DFT results

## KNaNb2O6 [#160]
r²SCAN+D3(BJ)-ATM results
highest Γ-point phonon frequency of the simulation cell: 931.0 cm⁻¹

## CoCrPtTa [#10]
PET-OMat-S (machine-learned potential) results
highest Γ-point phonon frequency of the simulation cell: 262.4 cm⁻¹

## η-Mn3N2, under uniaxial strain of -1.6% in the [001] direction
PET-OMat-S (machine-learned potential) results
highest Γ-point phonon frequency of the simulation cell: 583.0 cm⁻¹

## AsBa2Ca4P2Sb [#107]
PET-OMAD-S+D3(BJ) (machine-learned potential) results
highest Γ-point phonon frequency of the simulation cell: 338.1 cm⁻¹
mixing enthalpy with respect to P4mm BaCa2PSb and P4mm BaCa2PAs: 3.025 meV/atom

## Ga4SeTe5 [#1]
DFT-HSE06 results
highest Γ-point phonon frequency of the simulation cell: 264.6 cm⁻¹
mixing enthalpy with respect to Cc Ga2Se3 and Cc Ga2Te3: 2.339 meV/atom

## Pb3SSe2SnTe [#25]
DFT-PBEsol results
highest Γ-point phonon frequency of the simulation cell: 175.7 cm⁻¹

## F2Ra2Se [#139]
DFT-r2SCAN results
highest Γ-point phonon frequency of the simulation cell: 280.4 cm⁻¹

## O2SrTa [#12]
PET-OMat-S (machine-learned potential) results
highest Γ-point phonon frequency of the simulation cell: 406.5 cm⁻¹

## high-pressure δ-O5V2
PBE0 results
highest Γ-point phonon frequency of the simulation cell: 1025 cm⁻¹

## InGa2AlAs4 [Amm2]
MACE-MPA-0 (machine-learned potential) results
highest Γ-point phonon frequency of the simulation cell: 319.1 cm⁻¹
mixing enthalpy with respect to Amm2 In3AlAs4 and Amm2 Ga3AlAs4: 17.14 meV/atom

## KNa2RbS2 [#99]
DFT-PBEsol results
highest Γ-point phonon frequency of the simulation cell: 235.3 cm⁻¹

## BiFFr2H5Rb [#107]
DFT-r2SCAN results
highest Γ-point phonon frequency of the simulation cell: 1395 cm⁻¹

## CrCuO2 [#63], under uniaxial strain of -3% in the [100] direction
DFT-PBEsol results
highest Γ-point phonon frequency of the simulation cell: 718.5 cm⁻¹
highest spin magnetic moment among all atomic sites: 2.366 μB
strain energy: 6.365 meV/atom
uniaxial stress (tension positive): -6.558 GPa
lab value: unstrained CrCuO2 (R-3m): ordered moment = 2.8 μB (single crystal, for Cr, 5 K, neutron diffraction)

## AuCrS2 [#166], (10-10) in-plane biaxial strain of +2%
DFT-HSE06 results
highest Γ-point phonon frequency of the simulation cell: 422.4 cm⁻¹
highest spin magnetic moment among all atomic sites: 2.985 μB
strain energy: 10.70 meV/atom
mean in-plane normal stress in the tension-positive convention: 4.305 GPa

## Ag2Al2SSe3 [#5]
DFT-r2SCAN results
highest Γ-point phonon frequency of the simulation cell: 419.2 cm⁻¹

## AlGa3O6 [#148]
MACE-MPA-0 (machine-learned potential) results
highest Γ-point phonon frequency of the simulation cell: 720.4 cm⁻¹